DFT results

formula  symmetry  functional  V/N [Å³/atom]  lab value
Br2ClK3  Cmcm  SevenNet-l3i5 (machine-learned potential)  36.6  -
Ga2Se2Te  I4_1md  mBEEF  30.1  volume = 28.26 Å³/atom (diffraction)
rock-salt CaSe  Fm-3m  DFT (LDA)  24.4  -
AgAu3SbSn  Pmm2  DFT-r2SCAN  20.6  -